{"formula": "Ruddlesden-Popper Ba2PbO4", "sg": "I4/mmm", "experimental value": "volume = 17.53 Å³/atom (diffraction)", "xc": "PET-OMat-S (machine-learned potential)", "cell volume per atom [A^3/atom]": 18.5}
{"formula": "ordered Hf0.5Ti0.5S2", "sg": "P2/m", "case": "at 2 GPa", "xc": "PBE+D3(BJ)", "cell volume per atom [A^3/atom]": 18.9}